Calculated properties

r2SCAN run on Ca3Ag7Zn2 intermetallic (C2/m) finished: lattice constant a = 9.786 Å, lattice constant b = 5.650 Å, lattice constant c = 9.528 Å
r2SCAN run on ordered AlP0.25As0.75 (Pmn2_1), beryllium at the aluminum position (site 3 of 4), site fraction 1/16 finished: lattice constant a = 3.956 Å, lattice constant b = 15.81 Å, lattice constant c = 5.609 Å, mean distance from the doped site to its 4 nearest neighbours = 2.267 Å, change in volume per atom = -1.521 %
r2SCAN run on lithium hexafluoroantimonate(V) (R-3), zinc at the lithium position, site fraction 1/4 (remark: doubtful) finished: lattice constant a = 5.130 Å, lattice constant c = 13.79 Å, mean distance from the doped site to its 6 nearest neighbours = 2.025 Å
r2SCAN run on TiIr2 intermetallic (Cmmm) finished: lattice constant a = 3.875 Å, lattice constant b = 11.92 Å, lattice constant c = 3.789 Å, density = 16.41 g/cm³, mean distance to the nearest neighbour = 2.678 Å, shortest distance between two atoms = 2.654 Å
r2SCAN run on CoPt3Ni4 intermetallic (P4/mmm), manganese at the platinum position (site 2 of 2), 8.33% Mn doping (remark: doubtful: the cell may not be fully relaxed) finished: lattice constant a = 2.667 Å, lattice constant c = 14.10 Å, mean distance from the doped site to its 12 nearest neighbours = 2.644 Å, change in volume per atom = -0.002 %
r2SCAN run on NbTi2Si2C5 (P3m1) finished: lattice constant a = 3.240 Å, lattice constant c = 13.46 Å
r2SCAN run on ordered In0.125Ga0.5Al0.375N (Cm), boron at the aluminum position (site 3 of 3), site fraction 1/9 finished: lattice constant a = 11.67 Å, lattice constant b = 3.168 Å, lattice constant c = 11.02 Å, mean distance from the doped site to its 4 nearest neighbours = 1.673 Å, change in volume per atom = -2.008 %
r2SCAN run on CrMn2Ga intermetallic (P4/mmm) (remark: doubtful) finished: lattice constant a = 3.131 Å, lattice constant c = 5.926 Å, density = 6.619 g/cm³, mean distance to the nearest neighbour = 2.656 Å, shortest distance between two atoms = 2.648 Å
r2SCAN run on Pb5SnSSe5 (P1), antimony at the lead position (site 4 of 5), site fraction 1/15 finished: lattice constant a = 4.312 Å, lattice constant b = 8.710 Å, lattice constant c = 9.696 Å, mean distance from the doped site to its 6 nearest neighbours = 3.001 Å, change in volume per atom = -0.632 %
r2SCAN run on TaNb4Cu4Si4 (tantalum niobium copper silicide) (I4/m), silver at the copper position, site fraction 1/8 finished: lattice constant a = 10.22 Å, lattice constant c = 3.612 Å, mean distance from the doped site to its 12 nearest neighbours = 2.715 Å, change in volume per atom = 1.681 %
r2SCAN run on Ba2CuO3 (barium copper oxide) (Immm), yttrium at the barium position, 25% Y doping finished: lattice constant a = 3.650 Å, lattice constant b = 4.113 Å, lattice constant c = 13.35 Å, mean distance from the doped site to its 7 nearest neighbours = 2.516 Å, change in volume per atom = -1.916 %
r2SCAN run on Sn3Ge3Si2 (Pmm2), Mn substituting for Si (next to 2 Ge and 2 Sn), 1 in 8 finished: lattice constant a = 4.204 Å, lattice constant b = 4.222 Å, lattice constant c = 11.98 Å, mean distance from the doped site to its 4 nearest neighbours = 2.573 Å, change in volume per atom = 0.469 %
r2SCAN run on niobium digermanide (P3_212) finished: lattice constant a = 4.980 Å, lattice constant c = 6.776 Å
PBEsol run on ordered Cs0.5Na2.5As (Immm) finished: lattice constant a = 5.002 Å, lattice constant b = 8.889 Å, lattice constant c = 11.68 Å, density = 2.544 g/cm³, mean distance to the nearest neighbour = 3.030 Å, mean distance from Cs to its 8 nearest neighbours = 3.907 Å
r2SCAN run on Ti6Al2N (P-3m1), Zn substituting for Al, 1 in 6 finished: lattice constant a = 5.770 Å, lattice constant c = 4.696 Å, mean distance from the doped site to its 12 nearest neighbours = 2.881 Å, change in volume per atom = -0.413 %
r2SCAN run on La4CuO7 (lanthanum copper oxide) (C2/m), hafnium at the lanthanum position (8-fold site), 8.33% Hf doping finished: lattice constant a = 13.00 Å, lattice constant b = 4.084 Å, lattice constant c = 9.302 Å, change in volume per atom = -0.449 %
PBEsol run on TaV2Co5 (Cmmm) finished: lattice constant a = 6.982 Å, lattice constant b = 7.380 Å, lattice constant c = 3.590 Å, density = 10.37 g/cm³, mean distance to the nearest neighbour = 2.421 Å, mean distance from V to its 12 nearest neighbours = 2.548 Å
r2SCAN run on Zr2TiCN2 (P3m1), molybdenum at the zirconium position (next to 3 C and 3 N), 12.5% Mo doping finished: lattice constant a = 3.189 Å, lattice constant c = 7.746 Å, mean distance from the doped site to its 6 nearest neighbours = 2.293 Å, change in volume per atom = -1.568 %
HSE06 run on tetragonal yttrium niobate (I4_1/a) finished: lattice constant a = 5.187 Å, lattice constant c = 10.98 Å [experiment: a = 5.16, c = 10.91 Å (scheelite)]
PBEsol run on MnIrPt2 (P4/mmm), Cu substituting for Ir, 1 in 8 finished: lattice constant a = 3.817 Å, lattice constant c = 3.865 Å, mean distance from the doped site to its 12 nearest neighbours = 2.704 Å, change in volume per atom = -0.358 %
r2SCAN run on Rb4CdP2 (rubidium cadmium phosphide) (R-3m), potassium at the rubidium position (9-fold site), site fraction 1/16 finished: lattice constant a = 5.937 Å, lattice constant c = 27.80 Å, mean distance from the doped site to its 9 nearest neighbours = 3.701 Å, change in volume per atom = -0.641 %
r²SCAN+D3(BJ) run on HfTaSe3Te (P3m1), antimony at the tellurium position, site fraction 1/4 finished: lattice constant a = 3.665 Å, lattice constant c = 12.76 Å, mean distance from the doped site to its 3 nearest neighbours = 2.827 Å, change in volume per atom = -0.276 %
PBEsol run on americium(III) chloride (P6_3/m) finished: lattice constant a = 7.328 Å, lattice constant c = 4.117 Å, density = 6.060 g/cm³, mean distance to the nearest neighbour = 2.827 Å, shortest distance between two atoms = 2.827 Å [experiment: a = 7.39, c = 4.234 Å (powder, Debye-Scherrer X-ray diffraction), density 5.78 g/cm³ (hexagonal, 293 K)]
r2SCAN run on tetragonal yttrium disilicide, rhenium at the silicon position, site fraction 1/20 finished: lattice constant a = 4.092 Å, lattice constant c = 13.85 Å, mean distance from the doped site to its 3 nearest neighbours = 2.305 Å, change in volume per atom = 0.919 %